Simulation summary

Crystal	Symmetry	Case	Theory	Remark	Result	expt.
YScIn2N4 (1 1 0)	P4mm	4.7 Å thin film	HSE12s	-	calculated Eg (direct) 1.769 eV	-
P4N6O	Pnnm	-	HISS	-	calculated Eg (direct) 7.253 eV	-
YScAl2N4	R3m	-	HISS	-	calculated Eg (direct) 2.923 eV; hole eff. mass (directional harmonic avg.) 0.449 m0	-
Ba2GaSnAs (1 0 0)	P21/m	15.0 Å thin film	DFT-HSE06	-	calculated Eg (direct) 0.616 eV	-
AgAlO2	Pna21	(100) surface, 10.7 Å film	r2SCAN+D3(BJ)-ATM	-	calculated Eg (direct) 1.327 eV	-
In3SeF7	P3m1	sheet, 1 layer	r2SCAN+D4	-	calculated Eg (direct) 3.597 eV	-
HfTe4 (1 1 0)	P4/mcc	9.2 Å thin film	DFT-HSE06	-	calculated Eg (direct) 0.699 eV	-
Zr2S3Se	C2/m	sheet, 2 layers	HSE03	-	calculated Eg (direct) 1.397 eV	-
LuH2Br	R-3m	-	DFT (LDA)	-	calculated Eg (direct) 1.511 eV	-
ordered GaSe0.5S0.5	Cm	-	TASK	-	calculated Eg (direct) 2.619 eV	-
ordered Ge0.75Si0.25C (0 1 0)	Cm	13.0 Å thin film	mBEEF	doubtful: the gap is so narrow that the bands may be crossed or inverted	calculated Eg (direct) 0.135 eV	-
Ga2Ge2O7	P21/c	(010) surface, 14.6 Å film	DFT-PBEsol	-	calculated Eg (direct) 1.955 eV	-
zinc telluride (1 1 0)	-	4.3 Å thin film	HSE06@PBE	-	calculated Eg (direct) 3.232 eV	bulk ZnTe (F-43m): band gap 2.26 eV (298 K)
KLaSSe	R3m	(11-20) surface, 8.6 Å film	DFT-r2SCAN	-	calculated Eg (direct) 2.755 eV	-
Pb2SnS3	Pmmn	-	DFT-HSE06	-	calculated Eg (direct) 1.256 eV	-
CsO4Br (0 0 1)	I41/amd	18.5 Å thin film	DFT-PBEsol	-	calculated Eg (direct) 3.372 eV	-
Rb2HOBr (1 0 0)	P21/m	13.1 Å thin film	r2SCAN+D4	-	calculated Eg (direct) 3.781 eV	-
Ca2MgSe3	Immm	(100) surface, 8.1 Å film	DFT-HSE06	-	calculated Eg (direct) 2.280 eV	-
Sb6S4Te5	C2/m	sheet, thickness of 2 layers	HSE06+D3	-	calculated Eg (direct) 0.926 eV	-
ytterbium dibromide (1 1 0)	Pbcn	10.1 Å thin film	HSE12s	-	calculated Eg (direct) 4.060 eV	-
Zr2N2O (1 0 0)	I4/mmm	10.0 Å thin film	DFT (LDA)	-	calculated Eg (direct) 2.367 eV	-
Li2RaSiS4 (1 0 0)	I-42m	16.5 Å thin film	DFT-HSE06	-	calculated Eg (direct) 3.699 eV	-
MgCu2SiSe3Te	Cm	-	HISS	-	calculated Eg (direct) 2.256 eV; hole eff. mass (directional harmonic avg.) 0.434 m0	-
ordered Hg0.5Zn0.5Te (1 0 0)	Pmn21	8.9 Å thin film	HISS+SOC	-	calculated Eg (direct) 1.941 eV	-
Pb2CdSnSe4 (11-20)	R3m	6.3 Å thin film	HSE12	-	calculated Eg (direct) 0.920 eV	-
KLiS	P63/mmc	(11-20) surface, 10.4 Å film	DFT-PBEsol	-	calculated Eg (direct) 2.397 eV	-
OsGa2	Fddd	-	BLYP	-	calculated Eg (direct) 0.939 eV	-
SnGe2 (1 1 0)	Imma	11.9 Å thick hydrogen-passivated film	DFT-HSE06	-	calculated Eg (direct) 1.406 eV	-
Al2GaB3N6 (10-10)	P31m	4.3 Å thin film	HSE06@PBE	-	calculated Eg (direct) 3.263 eV	-
InAlNSb (11-20)	P3m1	3.9 Å thin film	DFT-r2SCAN	-	calculated Eg (direct) 1.867 eV	-
Al3B2As5 (1 0 0)	Imm2	3.7 Å thin film	DFT-HSE06	-	calculated Eg (direct) 2.158 eV	-
silver aluminum disulfide (0 1 0)	Pna21	7.9 Å thin film	GW (G0W0@PBE)	-	calculated Eg (direct) 3.910 eV	bulk AgAlS2 (I-42d): band gap 3.13 eV (single crystal, room-temperature gap)